{"formula": "SrPbO3", "sg": "Imma, #74", "case": "on the lattice of SrPtO3", "xc": "DFT-r2SCAN", "theoretical energy gap [eV]": 1.20, "measured": "unstrained SrPbO3 (Pnma): band gap 1.76 eV (optical)"}
{"formula": "Bi2RuAlO6", "sg": "R-3, #148", "case": "+1.5% biaxial strain in the (0001) plane", "xc": "revTPSS", "magnetization M [μ_B/atom]": 0.10}